CuInO2 (R3m), -1.5% uniaxial strain along [11-20] by PET-OMAD-S (machine-learned potential) => E_strain 0.193 meV per atom, uniaxial stress (tension positive) -0.241 GPa
As₂Li₂Mg₃Se (P4/mmm) by PBE => DOS within ~0.2 eV of EF 0.201 states/eV per atom
Mo₂STe₃, two-dimensional crystal, +2.4% in-plane biaxial strain by HSE06@PBE (remark: doubtful) => IP 4.9 eV
AlGa₅P₆ (Pm) by PBEsol => d_min(P–first shell) 2.352 Å, longest P bond length in the first coordination shell 2.363 Å
CdGaInO₄ (R3m) by r²SCAN => mh* (harmonic average over directions) 1.438 m0
KRbS₃ (Cmc2₁), uniaxial [001] strain of +3% by PBEsol => a-axis lattice constant 7.328 Å, b 9.915 Å, unit-cell parameter c 7.701 Å, density ρ 2.621 g/cc, average nearest-neighbour interatomic distance 2.532 Å, d_min(K–first shell) 3.088 Å
LiPd (P6̄m2) by r²SCAN (remark: without LO-TO splitting) => top zone-centre optical mode 402 cm-1
Cs₂I₆PbSn (P4/m) by PBE => a-axis lattice constant 8.791 Å, unit-cell parameter c 6.455 Å, density ρ 4.505 g/cc, average nearest-neighbour interatomic distance 3.351 Å
Pb₆Se₇Sn₂Te (Pm) by PBEsol => calculated VBM–CBM gap 0.0 eV
Ni₂SiTeY₂ (R3m) by PBEsol => density ρ 6.482 g/cc, average nearest-neighbour interatomic distance 2.583 Å, a-axis lattice constant 4.319 Å, unit-cell parameter c 21.45 Å, ⟨d⟩ from the Ni site to its 8 NNs 2.658 Å
m-HfO₂ by HSE06@PBE => calculated minimum vertical band gap 5.917 eV; vs expt.: smallest direct gap = 5.61 eV (monoclinic, powder, 300 K, diffuse reflectance)
Ge₂SbScTe₅ (P3m1) by rev-vdW-DF2 => a-axis lattice constant 4.214 Å, unit-cell parameter c 17.06 Å, density ρ 6.011 g/cc, average nearest-neighbour interatomic distance 2.931 Å, d_min(Te–first shell) 2.887 Å, longest Te bond length in the first coordination shell 3.262 Å
Ge₂PbSi (Pmm2), uniaxial [100] strain of +1.6%, laterally clamped by PBE+SOC => DOS within ~0.2 eV of EF 0.084 states/eV per atom
Co3Ni3Cd2N2 (Pmmm), +4.5% uniaxial strain along [100] by PBEsol => longest N bond length in the first coordination shell 1.949 Å, mean transverse strain ε_trans -1.207 %
KScZr2O6 (Pmm2) by SCAN => mh* (harmonic average over directions) 1.916 m0
AgGaSeTe (Cm) by LDA => DOS within ~0.2 eV of EF 0.403 states/eV per atom, mean magnitude of the group velocity on the Fermi surface 6.888 10⁵ m/s
Rh₃Ru₇ (P3m1) by PBEsol => enthalpy of formation 0.0 eV per atom
AlMn₆Sn (P6̄m2) by PBE (remark: not the ground state) => mean atomic volume 13 Å³ per atom
SnSi4C (P3m1), +0.8% biaxial strain in the (0001) plane by MACE-MPA-0 (machine-learned potential) (remark: doubtful: it relaxed to a cell whose proportions differ from the given one's by over 8%) => E_strain 0.310 meV per atom, average in-plane stress (tensile positive) 0.359 GPa
C₄Ge₃Si₇ (R3m) by rev-vdW-DF2 => enthalpy of formation 0.2 eV per atom
smithsonite (ZnCO3) (R-3c) by GW (G₀W₀@PBE) => calculated VBM–CBM gap 6.0 eV
AgInO (F4̄3m), lattice parameters set to NaAgO values by PBE (remark: without LO-TO splitting) => top zone-centre optical mode 194 cm-1
MnNa₅O₆Sb (P3̄1c) by PBE+U => net spin moment 0.4 Bohr magnetons per atom
In₂IrLi (Fm3̄m) by PBEsol => mean atomic volume 17 Å³ per atom; vs expt.: volume = 16.88 Å³/atom (diffraction)
BrCl₃Zn₂ (P3m1) by PBE+D3(BJ) => elastic stiffness coefficient c13 8.56 GPa, elastic stiffness coefficient c33 24.97 GPa, elastic stiffness coefficient c44 5.37 GPa
HfZr4CN4 (R3m), -3% biaxial strain in the (0001) plane by PBE => relative change in the (0001) interplanar spacing 2.344 %
wurtzite ZnO (P63mc), +1.5% uniaxial strain along [11-20] by PBE+D3 => calculated minimum vertical band gap 0.929 eV; vs expt.: unstrained ZnO (wurtzite, P63mc): band gap = 3.37 eV (bulk)
S₂Se₂SnTi (P2/m), (100) biaxial strain, ε = -3% by PBE+D3(BJ) => mean atomic volume 21 Å³ per atom
C₃Ge₅ (P4̄3m) by PBEsol (remark: doubtful) => speed of sound (shear waves, polycrystal) 4.094 km/s, Debye characteristic temperature from elastic data 553.6 K
FeSe, two-dimensional crystal by PBEsol (remark: doubtful) => a-axis lattice constant 3.619 Å, average nearest-neighbour interatomic distance 2.277 Å, out-of-plane distance between the outermost atoms 2.764 Å, d_min(Fe–first shell) 2.277 Å, longest Fe bond length in the first coordination shell 2.559 Å
NbRu (R-3m) by PW91 => DOS within ~0.2 eV of EF 1.309 states/eV per atom, mean magnitude of the group velocity on the Fermi surface 4.110 10⁵ m/s
La₂O₆RuV (P4/mmm), 2.5 GPa by PBE => relative volume variation -1.312 %